Simulation summary

We ran CAM-B3LYP on InGa3N4 (R3m) and found that its calculated direct band gap is 4.756 eV. In experiments on In0.25Ga0.75N (alloy, wurtzite, P63mc), the band gap is 2.71 eV (film, spectroscopic ellipsometry). We ran evGW@r2SCAN on orthorhombic BaSi2 ((010) biaxial strain, ε_∥ = +1.6%, ε_⊥ = 0) and found that its calculated direct band gap is 1.756 eV. As measured, BaSi2 (Pnma) has a smallest direct gap of 1.39 eV (film, 500 nm, 295 K, direct absorption edge from photocurrent spectrum). We ran DD-RSH-CAM on rhombohedral In2O3 (R3m, No. 160) and found that its calculated direct band gap is 3.159 eV. Experiment gives In2O3 (cubic, Ia-3) a band gap of 2.8 eV. We ran WC on chalcopyrite ZnGeN2 and found that its calculated direct band gap is 1.637 eV. As measured, ZnGeN2 (Pna21) has a band gap of 3.2 eV.